{"compound": "FeSi-type RuSi", "space_group": "P213", "system": "+2% biaxial strain in the (001) plane", "method": "HSE06", "remark": "doubtful: the step to a band edge, which was taken from another method's bands, may not hold here", "computed band gap [eV]": 0.47, "measured": "unstrained RuSi (P213): band gap = 0.31 eV (activated resistivity)"}
{"compound": "MgZn5O6", "space_group": "R3", "method": "rigid-ion Morse (force field)", "remark": "without LO-TO splitting", "highest optical phonon frequency at Γ [cm^-1]": 652}
{"compound": "Fe2PtPd", "space_group": "Cmmm", "method": "EAM (force field)", "incompressibility [GPa]": 194}
{"compound": "Sr2ZrRuO6", "space_group": "I4/m", "system": "-1% uniaxial strain along [001]", "method": "PBE", "volume per atom [Å³/atom]": 13.2}
{"compound": "HfZrS4", "space_group": "P2/m", "system": "-1% biaxial strain in the (100) plane", "method": "PBE", "computed minimum direct band gap [eV]": 0.883}
{"compound": "RbLiF2", "space_group": "C2/c", "system": "+2% uniaxial strain along [100], other dimensions held", "method": "HSE06@PBE", "computed minimum direct band gap [eV]": 8.535}
{"compound": "Na6O2ClBr", "space_group": "P4/mmm", "method": "PBE", "volume per atom [Å³/atom]": 19.1}
{"compound": "NaTaN2", "space_group": "R-3m", "system": "on the lattice of CuTaN2", "method": "TPSS", "computed minimum direct band gap [eV]": 2.097}
{"compound": "LiCoF4", "space_group": "P21/c", "system": "-2% uniaxial strain along [010]", "method": "PBE", "net magnetic moment μ [μB per atom]": 0.00}
{"compound": "ScTaSbP", "space_group": "P-6m2", "method": "PBE", "remark": "doubtful: it includes the strain energy of another functional's geometry", "enthalpy of formation [eV/atom]": -0.80}
{"compound": "lead dichloride (PbCl2)", "system": "2D slab", "method": "SCAN", "average in-plane Young's modulus of the sheet [N/m]": 19.28}
{"compound": "SnSiO4", "space_group": "P21", "method": "r2SCAN", "enthalpy of formation [eV/atom]": -2.27}
{"compound": "zinc-blende SiGe", "system": "at 4 GPa", "method": "LDA", "computed band gap [eV]": 0.37, "measured": "Si0.5Ge0.5 (alloy, amorphous): optical gap = 1.43 eV (film, hydrogenated a-Si,Ge:H, about 50 at.% Ge, magnetron sputtered, Tauc plot)"}
{"compound": "Ge2Sb2Se5", "space_group": "Cm", "method": "LDA", "enthalpy of formation [eV/atom]": -0.22}
{"compound": "AgTe3", "space_group": "Im-3m", "method": "PBE", "volume per atom [Å³/atom]": 29.0, "measured": "AgTe3 (R3m): volume = 28.44 Å³/atom (diffraction)"}
{"compound": "CoAg2Cu", "space_group": "Pmm2", "method": "EAM (force field)", "isotropic shear modulus μ (Hill approximation) [GPa]": 33.84, "E_Hill [GPa]": 93.26, "Poisson's ratio (Voigt–Reuss–Hill average)": 0.378, "longitudinal wave velocity of the polycrystalline aggregate [km/s]": 4.234, "speed of sound (shear waves, polycrystal) [km/s]": 1.875, "ΘD (elastic) [K]": 257.8}